Simulation summary

crystal, symmetry, system, functional, remark, highest zone-center phonon frequency [cm-1], observed
ZrAuCu4, F-43m, +0.8% biaxial strain in the (111) plane, EAM (force field), without LO-TO splitting, 354, -
SrLaRu2Sn2, P4mm, -, MACE-MPA-0 (machine-learned potential), without LO-TO splitting, 183, -
Mg2ZnBN3, P63/mmc, -, SevenNet-0 (machine-learned potential), without LO-TO splitting, 1842, -
Ti₂FeIr₂PdAl₂, P-4m2, +1% (001) biaxial strain, DFT-PBEsol, without LO-TO splitting, 350, -
Ba₄CaSe₅, I4/mmm, -, DFT-PBEsol, without LO-TO splitting, 198, -
NbCoNiAl, F-43m, at 3 GPa, SevenNet-l3i5 (machine-learned potential), without LO-TO splitting, 244, -
Ti₂Rh₄SiGe, Cmmm, +0.75% (001) biaxial strain, PET-OMat-S (machine-learned potential), without LO-TO splitting, 321, -
vacancy-ordered double perovskite cesium hafnium bromide, -, starting from the I4/m structure, DFT (r2SCAN), without LO-TO splitting, 200, -
AgAlB4, Immm, -, SevenNet-l3i5 (machine-learned potential), without LO-TO splitting, 831, -
TiTaMnPt, F-43m, -, MACE-MPA-0 (machine-learned potential), without LO-TO splitting, 216, -
Ba₂HfZrO₆, Fm-3m, "ε_biax = -3% in the (001) plane, all other strains zero", DFT (r2SCAN), without LO-TO splitting, 902, -
Si₃GeTe₄I₄, P1, -1.5% (010) biaxial strain, r2SCAN+D3(BJ), without LO-TO splitting, 487, -
Mn₄Co₄BiSb₃, P-43m, constrained to the Mn₄Rh₄BiSb₃ lattice, DFT-PBEsol, without LO-TO splitting, 196, -
monoclinic CaGe₂O₅, -, -, r2SCAN+D3(BJ)-ATM, without LO-TO splitting, 883, -
Ga₄B₂As₃Sb₃, P3m1, -, MACE-MPA-0 (machine-learned potential), without LO-TO splitting, 438, -
Y2PdNiAl4, Amm2, -, DFT-PBEsol, without LO-TO splitting, 373, -
ZrVS3Se, P3m1, on the lattice of ZrSnS3Se, r2SCAN+rVV10, without LO-TO splitting, 332, -
Hg₂Zn₂Se₃Te, Cm, constrained to the Cd₂Zn₂Se₃Te lattice, DFT-PBEsol, without LO-TO splitting, 215, -
rhombohedral antimony telluride, R-3m, strained +3.6% in shear between [11-20] and [0001], DFT (LDA), without LO-TO splitting, 169, "unstrained Sb2Te3 (rhombohedral, R-3m): highest zone-centre phonon 165 cm⁻¹ (Raman spectroscopy)"
Al₇P₄Sb₃, R3m, constrained to the Ga₇P₄Sb₃ lattice, PET-OMAD-S (machine-learned potential), without LO-TO splitting, 440, -
Mg₂HgZn₂O₅, R3m, under 6 GPa, DFT-PBEsol, without LO-TO splitting, 628, -
ZnS, R3m, -, Stillinger-Weber (force field), without LO-TO splitting, 474, ZnS (F-43m): highest zone-centre phonon 277 cm⁻¹ (Raman scattering at room temperature)
TeAsCl, P6₃mc, "uniaxial [1-100] strain of +2.4%, laterally clamped", HSE06+D3, without LO-TO splitting, 262, -
Li4HgSb2, R-3m, -, PET-OMAD-S+D3(BJ) (machine-learned potential), without LO-TO splitting, 355, -